Simulation summary

At the r2SCAN+D3(BJ) level, NbS2IBr in P-1 shows a volume per atom of 27 Å3/atom. At the HSE level, Ca3SeC3 in P-6m2 (under biaxial strain of -1% in the (0001) plane) shows a volume per atom of 19 Å3/atom. According to GGA-PBEsol, In3BP2Sb2 in Cm has a volume per atom of 25 Å3/atom. At the r2SCAN+SOC level, ZrNbSb in I4/mmm shows a volume per atom of 21 Å3/atom. At the GGA-PBEsol level, ZrPdSn in P6_3mc shows a volume per atom of 20 Å3/atom. Experimentally, ZrPdSn (F-43m) has a volume of 21.05 Å³/atom (diffraction). According to rVV10, ZrRuI6 in P31m has a volume per atom of 36 Å3/atom. According to PBEsol+SOC, BeAg2SnTe4 in I-42m has a volume per atom of 29 Å3/atom. At the SevenNet-0 (machine-learned potential) level, Co8N in Fm-3m shows a volume per atom of 10 Å3/atom. At the MACE-MPA-0 (machine-learned potential) level, SrCa4O5 in C2/m shows a volume per atom of 15 Å3/atom. According to PET-MAD-S 1.6 (machine-learned potential), AgAlSSe in I2_12_12_1 has a volume per atom of 23 Å3/atom. At the r²SCAN level, InGa3AsSb3 in R3m (-3% biaxial strain in the (0001) plane) shows a volume per atom of 28 Å3/atom. At the GFN1-xTB (tight binding) level, GaAl2P3 in I-4m2 (under biaxial strain of -1% in the (001) plane) shows a volume per atom of 22 Å3/atom. At the GGA-PBEsol level, MgCd2S2Se in Imm2 shows a volume per atom of 25 Å3/atom. At the GGA-PBEsol level, ordered Pb2CdS1.5Se1.5 in C2/m (uniaxial strain ε = +2.25% along [010]) shows a volume per atom of 25 Å3/atom. According to EAM (force field), ZrAu2Al in P6_3/mmc has a volume per atom of 20 Å3/atom. At the OFR2 level, YB2C2 in I4/mcm shows a volume per atom of 10 Å3/atom. According to mBEEF, Sr2Cr3As2O2 in I-4m2 (at 12 GPa) has a volume per atom of 15 Å3/atom. At the HSE level, CdSc3C in Pm-3m shows a volume per atom of 19 Å3/atom. At the MACE-MPA-0 (machine-learned potential) level, Fe3PtPd2 in Cmmm shows a volume per atom of 14 Å3/atom. At the HSE level, ordered Cd0.6Zn0.4Se0.6S0.2Te0.2 in Cm (uniaxial strain ε = +2% along [010]) shows a volume per atom of 27 Å3/atom. At the r²SCAN level, ordered AlP0.4As0.4Sb0.2 in R3m shows a volume per atom of 23 Å3/atom. According to r²SCAN, Sr2TeCl2 in P-3m1 has a volume per atom of 32 Å3/atom. At the GGA-PBEsol level, Ag2CdGeS2Se2 in Fmm2 shows a volume per atom of 24 Å3/atom. At the PET-OMat-S+D3(BJ) (machine-learned potential) level, SrCa2Cd3Se6 in C2 shows a volume per atom of 25 Å3/atom.